First-principles data

Crystal, Symmetry, System, Functional, Remark, Result, measured
Ca12Al14O33, I-4, on the r2SCAN structure, an optimally tuned hybrid, -, calculated band gap 4.42 eV, "Ca12Al14O33 (I-43d): band gap 6.5 eV (undoped insulator, to cage conduction band)"
monoclinic tungsten(IV) oxide, #14, -, revPBE+D3, -, net magnetic moment 0.00 μB per atom, -
orthorhombic Ba2BiInS5, #36, on the r2SCAN+rVV10 structure, "G0W0 from r²SCAN, plus r²SCAN's shift by spin-orbit coupling", -, calculated band gap 2.45 eV, band gap 1.55 eV (UV-vis-NIR optical absorption)
triclinic niobium(V) iodide, #2, -, optB88-vdW, -, lattice constant a 7.046 Å; lattice constant b 7.639 Å; lattice constant c 10.387 Å; cell angle α 108.92 degrees; cell angle β 90.92 degrees; cell angle γ 116.32 degrees, "a = 7.591, b = 10.322, c = 6.977 Å (X-ray diffraction, on the paper's own axes)"
monoclinic molybdenum(V) fluoride, #12, -, r²SCAN+D3, D3 may have made this false, net magnetic moment 0.00 μB per atom, -
rhombohedral AgBiP2Se6, #148, -, B3LYP, it relaxed far from the starting structure, volume 48.4 Å³ per atom, "volume 25.30 Å³/atom (293 K, diffraction)"
antifluorite dipotassium monosulfide, -, -, "BEEF-vdW, with its ensemble's spread", -, formation energy -1.13 eV per atom, formation enthalpy -380.7 kJ/mol (298 K)
orthorhombic PrLuSe3, #63, -, revPBE+D3, -, volume 25.4 Å³ per atom, "volume 25.67 Å³/atom (193 K, diffraction)"